SOGGA11 run on KBC4N4 (I41/a), neutral C vacancy, 40-atom cell finished: theoretical widest band gap in the vicinity of the Fermi level = 3.336 eV, theoretical energy gap between occupied and unoccupied states = 3.336 eV
PBE0@PBE run on rhombohedral KNbO3 (R3m), neutral O interstitial, 35-atom cell finished: theoretical widest band gap in the vicinity of the Fermi level = 4.597 eV, theoretical energy gap between occupied and unoccupied states = 4.597 eV
HSE run on orthorhombic CrAsSe (Pca2₁), neutral selenium on the chromium site, 24 atoms per supercell finished: theoretical widest band gap in the vicinity of the Fermi level = 0.816 eV, theoretical energy gap between occupied and unoccupied states = 0.000 eV, net spin magnetic moment per cell = 20 Bohr magnetons, maximum local spin moment = 3.168 Bohr magnetons
DD-r2SCANH run on tetragonal platinum monosulfide, magnesium dopant on a platinum site, dopant: Mg, 12.5% finished: theoretical widest band gap in the vicinity of the Fermi level = 1.095 eV, theoretical energy gap between occupied and unoccupied states = 1.095 eV [experiment: undoped PtS (tetragonal, B17, P42/mmc): optical gap 0.8 eV (polycrystal)]
HSE run on triclinic magnesium gold fluoride (MgAuF₅) (P1̄) (remark: doubtful) finished: theoretical widest band gap in the vicinity of the Fermi level = 4.464 eV
DD-r2SCANH run on monoclinic cesium thallium bromide (Cs₂Tl₃Br₅) (C2/m), selenium dopant on a bromine site (next to 2 Tl), substitution level 1/15 (remark: doubtful) finished: theoretical widest band gap in the vicinity of the Fermi level = 2.538 eV
HSE run on stannite CZGS, silver dopant on a germanium site, substitution level 1/4 finished: theoretical widest band gap in the vicinity of the Fermi level = 1.198 eV, theoretical energy gap between occupied and unoccupied states = 0.000 eV [experiment: undoped Cu2ZnGeS4 (stannite, I-42m): band gap 2.25 eV (300 K, direct)]
r2SCAN-L run on alpha-cristobalite silicon dioxide, zinc dopant on a silicon site, substitution level 1/8 finished: theoretical widest band gap in the vicinity of the Fermi level = 4.431 eV, theoretical energy gap between occupied and unoccupied states = 0.197 eV [experiment: undoped SiO2 (phase not stated): band gap 9.0 eV (300 K)]
r²SCAN run on geikielite (MgTiO3) (R-3), Hf substituting for Ti, 12.5% Hf finished: theoretical widest band gap in the vicinity of the Fermi level = 4.044 eV, theoretical energy gap between occupied and unoccupied states = 4.044 eV [experiment: undoped MgTiO3 (R-3): band gap 3.7 eV (298 K)]
HSE run on tetragonal Na₂CdGeSe₄ (I4̄), gallium dopant on a germanium site, substitution level 1/4 finished: theoretical widest band gap in the vicinity of the Fermi level = 2.456 eV, theoretical energy gap between occupied and unoccupied states = 0.000 eV
B1WC run on trigonal Mg₃Zn₅S₇Se (P3m1) finished: theoretical widest band gap in the vicinity of the Fermi level = 2.818 eV, theoretical energy gap between occupied and unoccupied states = 2.818 eV
DD-PBE0 run on orthorhombic gallium aluminum phosphide (Ga₃Al₅P₈) (Amm2), silicon dopant on a phosphorus site (site 5 of 6), substitution level 1/16 finished: theoretical widest band gap in the vicinity of the Fermi level = 1.188 eV, theoretical energy gap between occupied and unoccupied states = 0.000 eV, maximum local spin moment = 0.155 Bohr magnetons
MS0 run on monoclinic magnesium zirconium niobium oxide (MgZrNb₂O₈) (P2), neutral vacancy on the niobium sublattice (site 2 of 2), 48 atoms per supercell (remark: doubtful) finished: theoretical widest band gap in the vicinity of the Fermi level = 1.775 eV
HSE run on trigonal InAlB₄N₆ (P3m1), gallium dopant on an indium site, substitution level 1/4 finished: theoretical widest band gap in the vicinity of the Fermi level = 1.956 eV, theoretical energy gap between occupied and unoccupied states = 1.956 eV
GGA-PBEsol run on MgZn7S7Se (P3m1), neutral S vacancy (site 7 of 7), 48-atom cell finished: theoretical widest band gap in the vicinity of the Fermi level = 1.547 eV, theoretical energy gap between occupied and unoccupied states = 1.547 eV
GGA-PBEsol run on BaS2 (C2/c) finished: theoretical widest band gap in the vicinity of the Fermi level = 1.487 eV, theoretical energy gap between occupied and unoccupied states = 1.487 eV [experiment: BaS2 (C2/c): optical gap 2.7 eV (give or take 0.1, taken as an indirect gap, at room temperature, from a Tauc plot of transmittance, on a polycrystalline film)]
GGA-PBEsol run on hexagonal RbBrCl₂ (P6₃/mmc), tellurium dopant on a bromine site, substitution level 1/8 finished: theoretical widest band gap in the vicinity of the Fermi level = 1.209 eV, theoretical energy gap between occupied and unoccupied states = 0.000 eV
optB88-vdW run on Rb2ZnGeSe4 (I-42m) finished: theoretical widest band gap in the vicinity of the Fermi level = 1.722 eV, theoretical energy gap between occupied and unoccupied states = 1.722 eV
RS-DDH run on orthorhombic strontium bismuth oxide (Sr₂Bi₂O₇) (Imma) finished: theoretical widest band gap in the vicinity of the Fermi level = 2.257 eV, theoretical energy gap between occupied and unoccupied states = 2.257 eV
r²SCAN run on delafossite copper indium oxide (R3̄m), beryllium dopant on an indium site, substitution level 1/7 finished: theoretical widest band gap in the vicinity of the Fermi level = 0.820 eV, theoretical energy gap between occupied and unoccupied states = 0.000 eV
HSE run on SrAl2Ge2O8 (P-3), Ga substituting for Ge, 12.5% Ga finished: theoretical widest band gap in the vicinity of the Fermi level = 3.300 eV, theoretical energy gap between occupied and unoccupied states = 2.449 eV, net spin magnetic moment per cell = 1 Bohr magnetons, maximum local spin moment = 0.701 Bohr magnetons
GGA-PBEsol run on tetragonal scandium silver selenide (ScAgSe₂) (P4̄2₁m), neutral vacancy on the silver sublattice, 32 atoms per supercell finished: theoretical widest band gap in the vicinity of the Fermi level = 0.600 eV, theoretical energy gap between occupied and unoccupied states = 0.000 eV
LDA run on ZrSn3S8 (P-3m1), Se substituting for S (site 4 of 4), 1 in 24 finished: theoretical widest band gap in the vicinity of the Fermi level = 0.897 eV, theoretical energy gap between occupied and unoccupied states = 0.897 eV
LDA run on chalcopyrite CuGaTe2 (I-42d) finished: theoretical widest band gap in the vicinity of the Fermi level = 0.218 eV, theoretical energy gap between occupied and unoccupied states = 0.218 eV [experiment: band gap 1.23 eV (chalcopyrite)]
HSE run on cubic cadmium tin oxide (Cd₆SnO₈) (Fm3̄m), neutral hydrogen interstitial, 30 atoms per supercell finished: theoretical widest band gap in the vicinity of the Fermi level = 1.086 eV, theoretical energy gap between occupied and unoccupied states = 0.000 eV
HSE run on trigonal Ga₃AlB₄N₈ (P3m1) finished: theoretical widest band gap in the vicinity of the Fermi level = 4.420 eV, theoretical energy gap between occupied and unoccupied states = 4.420 eV
HISS run on Y2ZnMnO6 (C2/m), neutral Zn vacancy, 40-atom cell finished: theoretical widest band gap in the vicinity of the Fermi level = 3.491 eV, theoretical energy gap between occupied and unoccupied states = 0.000 eV, net spin magnetic moment per cell = 10 Bohr magnetons, maximum local spin moment = 2.816 Bohr magnetons
DSH run on tetragonal distrontium stannate (Sr₂SnO₄) (P4₂/ncm), tungsten dopant on a tin site, substitution level 1/4 finished: theoretical widest band gap in the vicinity of the Fermi level = 2.816 eV, theoretical energy gap between occupied and unoccupied states = 2.648 eV, net spin magnetic moment per cell = 2 Bohr magnetons, maximum local spin moment = 1.096 Bohr magnetons [experiment: undoped Sr2SnO4 (Cmce): optical gap 4.6 eV (roughly, at an unstated temperature, by optical absorption)]
HSE run on InGa2AlAs4 (Pmm2) finished: theoretical widest band gap in the vicinity of the Fermi level = 1.319 eV, theoretical energy gap between occupied and unoccupied states = 1.319 eV
CAM-B3LYP run on trigonal ZrVAt₆ (P3̄1m), neutral zirconium on the astatine site, 24 atoms per supercell (remark: doubtful: the run may have ended in a false, metastable or unconverged electronic or spin state) finished: theoretical widest band gap in the vicinity of the Fermi level = 3.624 eV, theoretical energy gap between occupied and unoccupied states = 3.624 eV, net spin magnetic moment per cell = 10 Bohr magnetons
LDA run on tetragonal potassium copper hydride (KCuH₂) (I4̄2d), magnesium dopant on a copper site, substitution level 1/8 finished: theoretical widest band gap in the vicinity of the Fermi level = 1.900 eV, theoretical energy gap between occupied and unoccupied states = 0.000 eV
mBEEF run on monoclinic Ga₂AlAsSb₂ (P2), phosphorus dopant on an antimony site (site 3 of 3), substitution level 1/8 finished: theoretical widest band gap in the vicinity of the Fermi level = 0.725 eV, theoretical energy gap between occupied and unoccupied states = 0.725 eV